Calculated properties

Within r²SCAN+rVV10, Ag_6 on single-layer WS2 (unreacted with the surface) (remark: this method missed its lab check; the flat form isn't level) is found to have an energy of the heaped or upright form less the flat-lying form of -0.24 eV.

A (111)-oriented surface of Rh (Fm-3m) (unreconstructed surface) was studied in r²SCAN+rVV10 on rescaled PBEsol geometries (remark: not checked against measurements), where its work function Φ equals 5.23 eV. Experiment gives it a work function of 5.4 eV (fcc, (111) face).